First-principles data

Ir4Ni (C2/m, no. 12), Cu on the Ir site, 1 in 24
functional: SG4
density of states within about 0.4 eV of the Fermi level: 1.153 states/eV per atom

Sr4In2Ga, (10-11)-oriented film, about 14 Å thick (on the ordered crystal's own axes), with La for the outermost Sr
functional: DFT-PBEsol
mean distance to the nearest neighbour: 3.260 Å
height between the outermost atoms: 12.32 Å
distance from a replaced site to the nearest atom of the rest of the film: 3.062 Å

MgYPt2Si2(11-20) slab (P-3m1, no. 164), 8.4 Å film
functional: DFT-HSE06
remark: doubtful: it includes the strain energy of another functional's geometry
surface energy: 1.5 J/m²

BaSr2RhO5 (Immm, no. 71), In on the Rh site, 1 in 4
functional: DFT-HSE06
density of states within about 0.4 eV of the Fermi level: 0.060 states/eV per atom
spin polarisation near the Fermi level: -97.27 %
net spin moment of the cell: 4 μB
largest spin moment on one atom: 1.096 μB

CdHgZn6TeSe7 (Cm, no. 8)
functional: Stillinger-Weber (force field)
shear modulus (Hill average): 29.67 GPa
Young's modulus (Hill average): 77.48 GPa
highest zone-centre vibration of the computed cell: 323.0 cm⁻¹
energy of mixing from CdHgZn6Te8 and CdHgZn6Se8 in the Cm structure: 7.428 meV/atom
Poisson's ratio (Hill average): 0.306
longitudinal speed of sound in a polycrystal: 4.270 km/s

Ru3PtNi3Ge4 (P3m1, no. 156), neutral Pt-on-Ni antisite defect (site 2 of 3), 33-atom cell
functional: DFT-r2SCAN
density of states within about 0.4 eV of the Fermi level: 0.669 states/eV per atom

Pd12CuIn3 (P4/mmm), Hg substituting for In (site 1 of 2), 1 in 6
functional: r2SCAN-L
density of states within about 0.4 eV of the Fermi level: 0.816 states/eV per atom

LiC2HO2 (P-1, no. 2)
functional: DFT-HSE06
volume: 10 Å³ per atom
experiment: volume 9.79 Å³/atom (120 K, diffraction)

ordered SrMg0.8Zn0.2(101) slab (P4/mmm, no. 123), 8.0 Å film
functional: DFT-PBEsol
surface energy: 0.6 J/m²

MoCo2Al(110) slab (P4/mmm, no. 123), 7.6 Å film
functional: DFT (LDA)
remark: doubtful: it includes the strain energy of another functional's geometry
surface energy: 3.1 J/m²

Y5Zn2Bi (I4/mcm, no. 140), In on the Zn site, 1 in 8
functional: WC
remark: doubtful: it includes the strain energy of another functional's geometry
substitution energy: -0.4 eV

Pt3SSe3Te2 (Cm, no. 8)
functional: PET-OMAD-S (machine-learned potential)
remark: without LO-TO splitting
top optical phonon: 310 cm⁻¹

LaInAl (P-6m2)
functional: DFT-r2SCAN
density of states within about 0.4 eV of the Fermi level: 0.490 states/eV per atom

Cd4HgSeTe4 (Cm), (010) surface, 6.8 Å film
functional: DFT-PBEsol
theoretical smallest direct gap: 1.283 eV

In4AlAs3Sb2 (R3m)
functional: PET-OMat-S (machine-learned potential)
remark: without LO-TO splitting
top optical phonon: 296 cm⁻¹

Ti2Ru4PtAl3 (R3m, no. 160)
functional: DFT-HSE06
remark: doubtful: it includes the strain energy of another functional's geometry
energy of formation: -1.1 eV per atom

Ca5Mg4Al (P4/mmm), neutral Al vacancy, 40-atom cell
functional: DFT-r2SCAN
density of states within about 0.4 eV of the Fermi level: 0.741 states/eV per atom

PbCuF4(010) slab (C2/m, no. 12), 8.6 Å film
functional: LDA+U
largest spin moment on one atom: 0.738 μB

tetragonal CsAuBr3 perovskite(100) slab (I4/mmm, no. 139), 7.6 Å film
functional: DFT-r2SCAN
mean distance to the nearest neighbour: 2.719 Å
distance between the film's outermost nuclei: 7.194 Å
shortest distance between two atoms: 2.411 Å

ordered MoTe0.25S1.75 (R3m, no. 160)
functional: rev-vdW-DF2
volume: 19 Å³ per atom

MnAu5Cu (P4/mmm, no. 123), neutral Mn self-interstitial, 28-atom cell
functional: DFT-r2SCAN
largest shift of a host atom: 2.801 Å

Pd7Cu4Ga(10-10) slab (P-3m1, no. 164), 3.7 Å film
functional: HISS
density of states within about 0.2 eV of the Fermi level: 0.305 states/eV per atom

Cu8Si (I4/mmm)
functional: HSE12
theoretical band gap: 0.0 eV

theta-Al2O3, neutral Al vacancy (4-fold site), 30-atom cell, O-rich
functional: DFT-PBEsol
defect formation energy: 4.7 eV

HfVO4 (C2/m), Al substituting for V, 1 in 6
functional: DFT-PBEsol
remark: doubtful
theoretical widest gap near the Fermi level: 1.708 eV

La4Ag3Sn (I4/mmm, no. 139), Bi on the Sn site, 1 in 4
functional: DFT-PBEsol
density of states within about 0.4 eV of the Fermi level: 1.032 states/eV per atom

Nb2C (Pnma, no. 62)
functional: PET-OMat-S (machine-learned potential)
bulk modulus: 226 GPa

Zr7Te (Fm-3m, no. 225), Cl on the Te site, 1 in 4
functional: DFT-HSE06
substitution energy: 2.0 eV

LaTa2Ir2 (I4/mmm, no. 139), neutral Ir-on-Ta antisite defect, 25-atom cell, from the pure elements
functional: DFT-HSE06
remark: doubtful: it includes the strain energy of another functional's geometry
defect formation energy: 1.0 eV

ZrTi5C6 (P4/mmm, no. 123), neutral Ti vacancy (site 2 of 3), 48-atom cell
functional: DFT-PBEsol
density of states within about 0.4 eV of the Fermi level: 0.215 states/eV per atom

MnAu5In (P4/mmm, no. 123)
functional: r2SCAN+rVV10
density of states within about 0.4 eV of the Fermi level: 0.376 states/eV per atom
spin polarisation near the Fermi level: -15.53 %
largest spin moment on one atom: 4.465 μB

V12MnAl3 (Pmmm, no. 47), neutral vanadium vacancy (site 2 of 5), 32-atom cell
functional: r2SCAN+rVV10
density of states within about 0.4 eV of the Fermi level: 1.018 states/eV per atom